Simulation summary

| Compound | Space group | System | Theory | Remark | Result | experiment |
|---|---|---|---|---|---|---|
| AsCoCuGa | Pmn21, no. 31 | (010) surface, 11.5 Å thick film | RPBE | doubtful: it includes the strain energy of another functional's geometry | surface energy per unit area 1.46 J/m2 | - |
| NaLaW2O8 | C2 | neutral O vacancy (site 1 of 2), 24-atom cell, from the pure elements | DFT (r2SCAN) | - | defect formation energy 5.67 eV | - |
| N3NbTi2 | I4/mmm, no. 139 | (001) surface, 12.8 Å thick film | DFT-PBEsol | - | surface energy per unit area 1.62 J/m2 | - |
| ordered W0.5Mo0.5Te2 | Pmma, no. 51 | free-standing 2D crystal, 1 ML | DFT (LDA) | - | cleaving energy 0.36 J/m2 | - |
| O3SeZr2 | Pmm2, no. 25 | vanadium replacing Zr (next to 6 O), on 1 of 8 sublattice sites | DFT-PBE | doubtful | maximum spin magnetic moment on a single atom 0.945 Bohr magnetons | - |
| ZnGa2S4 (zinc thiogallate) | I-42m, no. 121 | (101) surface, 13.9 Å thick film | PET-MAD-S 1.6 (machine-learned potential) | - | surface energy per unit area 0.63 J/m2 | - |
| ordered WS1.5Te0.5 | Pmc21, no. 26 | free-standing 2D crystal, 1 ML | vdW-DF-C09 | doubtful | electron affinity χ 3.41 eV | - |
| AgCuNiSn | Pmn21, no. 31 | (100) surface, 8.7 Å thick film | DFT-PBEsol | - | avg. NN distance rNN 2.587 Å; film thickness measured between the outermost atomic centers 6.820 Å; minimum distance between any two atoms 2.509 Å | - |
| Rb4PCl | Pmn21 | (100) surface, 5.3 Å film | PET-OMat-S (machine-learned potential) | - | surface energy per unit area 0.07 J/m2 | - |
| cubic antiperovskite Ca3NSb | - | - | WC | - | modulus of rigidity (Hill average) 55.22 GPa; polycrystalline Young's modulus (Hill) 128.6 GPa; elastic modulus C11 138.4 GPa; elastic modulus C12 26.47 GPa; elastic modulus C44 54.73 GPa | - |
| LuNi3Sb3Y2 | P3m1, no. 156 | - | DFT-PBE | - | formation energy per atom -0.90 eV atom⁻¹ | - |
| rocksalt indium monotelluride | - | - | MACE-MPA-0 (machine-learned potential) | - | average volume per atom 31.2 Å³ per atom | volume = 29.22 Å³/atom (diffraction) |
| zinc-blende InSb | F-43m | (110) surface, 11.7 Å film | revPBE | - | electron affinity χ 3.87 eV | electron affinity = 4.59 eV (single crystal, (110) face, photoelectric threshold minus gap) |
| As2Cd2Sr | P-3m1, no. 164 | (0001) surface, 14.7 Å thick film | DFT-PBE | - | ionization energy 4.17 eV | - |
| MgSe (magnesium selenide) | - | slab cut parallel to the (11-20) plane, around 8 angstroms thick, outermost selenium swapped out for tellurium | DFT (r2SCAN) | - | ionization energy 6.34 eV | - |
| L10 FeNi | P4/mmm, no. 123 | (110) surface, 5.3 Å thick film | DFT-PBE | - | surface energy per unit area 2.33 J/m2 | - |